Computed values

HSE run on cadmium tin arsenide in P-4m2 finished: calculated band gap = 0.00 eV; vs experiment: CdSnAs2 (I-42d): band gap = 0.26 eV